Simulation summary

Q: What does HSE06 give for ScOBr [Cmcm]?
A: The calculated smallest direct band-gap energy E_g,dir is 4.94 eV.

Task: estimate the r2SCAN result for TaLa₂ON₃ [I4mm, tetragonal].
Answer: calculated smallest direct band-gap energy E_g,dir 1.21 eV

Task: estimate the HSE06 result for ZrSiS₄ [C2/m, monoclinic].
Answer: calculated smallest direct band-gap energy E_g,dir 1.99 eV

Experiment gives GaAl3N4 (alloy, P63mc) a band gap of 5.2 eV (film, doped, 295 K, photoluminescence).
Task: estimate the HSE06 result for GaAl3N4 [P-3m1].
Answer: calculated smallest direct band-gap energy E_g,dir 5.60 eV, ρ 4.96 g/cm^3 and signed distance to the hull of all other phases (positive above) 406 meV/atom

Q: What does HSE06 give for TiThCl₈ [C2, monoclinic]?
A: The calculated smallest direct band-gap energy E_g,dir is 3.55 eV.

Q: What does HSE06 give for CsZnSb [P63/mmc]?
A: The calculated smallest direct band-gap energy E_g,dir is 1.14 eV.

Q: What does HSE06 give for NaLi2Sb [I-4m2]?
A: The calculated smallest direct band-gap energy E_g,dir is 1.59 eV.

Task: estimate the HSE06 result for pyrochlore Ti₂Y₂O₇.
Answer: calculated smallest direct band-gap energy E_g,dir 4.52 eV

Q: What does HSE06 give for SrPF₇ [P42₁2, tetragonal]?
A: The calculated smallest direct band-gap energy E_g,dir is 9.79 eV.

Q: What does HSE06 give for CaSrSi [P4/nmm, tetragonal]?
A: The calculated smallest direct band-gap energy E_g,dir is 0.94 eV.

Q: What does HSE06 give for Tb₄N₂Se₃ [C2/m, monoclinic] (remark: 4f levels left out)?
A: The calculated smallest direct band-gap energy E_g,dir is 2.18 eV.

Q: What does HSE06 give for Pm3AgSnS7 [P63] (remark: 4f levels left out)?
A: The calculated smallest direct band-gap energy E_g,dir is 2.89 eV.